Calculated properties

Within Tersoff (force field), 2H-SiC (space group P6_3mc) (-1.5% strain along the [0001] axis, no transverse cell relaxation) (remark: without LO-TO splitting) is found to have a highest phonon wavenumber at q = 0 (without LO–TO splitting) of 1024 cm-1. Experimentally, unstrained SiC (3-layer polytype, F-43m) has a highest zone-centre phonon of 795 cm⁻¹ (Raman).

Ga4Al3As7 (space group R3m) (R3m order with 14% unlike pairs) was studied in GFN1-xTB (tight binding) (remark: without LO-TO splitting), where its highest phonon wavenumber at q = 0 (without LO–TO splitting) equals 357 cm-1.

Within MACE-MPA-0 (machine-learned potential), HfSi5N8 (space group I-4) (remark: without LO-TO splitting) is found to have a highest phonon wavenumber at q = 0 (without LO–TO splitting) of 916 cm-1.

Within DFT (PBEsol), rock salt NbC (remark: without LO-TO splitting) is found to have a highest phonon wavenumber at q = 0 (without LO–TO splitting) of 542 cm-1. Measurements on NbC (Fm-3m) find a zone-centre TO phonon of 17 THz (zone-centre optical mode, TO and LO not distinguished).